Compound; Symmetry; Case; measured; Method; Magnetic moment per atom [Bohr magnetons per atom]
WTi2O6; C2, #5; -; -; r2SCAN meta-GGA; 0.2
Mn3Co4Pd; P-4m2, #115; -; -; rev-vdW-DF2; 0.3
Y3CoZn2; P4/mmm, #123; -; -; PBEsol+SOC; 0.1
manganous chloride; P21, #4; on the lattice of CrCl2; -; HSE06 hybrid DFT; 0.0
wolframite-type nickel(II) molybdate; P2/c, #13; -3% biaxial strain in the (001) plane, other dimensions held; -; r2SCAN meta-GGA; 0.3
Ti2TaV3C4; P-3m1, #164; at 12 GPa; -; GGA-PBEsol; 0.1
MnPt3; P4/mmm; +2.4% biaxial strain in the (001) plane; unstrained MnPt3 (Pm-3m): saturation moment per atom 1.01 μB; optB88-vdW+SOC; 0.0
Mn2FePdNi2; P3m1; -; -; r2SCAN meta-GGA; 2.1